{"compound": "2H-GaAs", "system": "under biaxial strain of +1.5% in the (11-20) plane", "method": "TPSSh", "calculated direct gap E_g,dir [eV]": 0.858, "E_strained − E_unstrained [meV/atom]": 4.481, "direction-averaged in-plane stress σ_ip (positive for tension) [GPa]": 2.220, "lab value": "unstrained GaAs (zincblende, F-43m): band gap 1.42 eV (300 K, spectroscopic ellipsometry)"}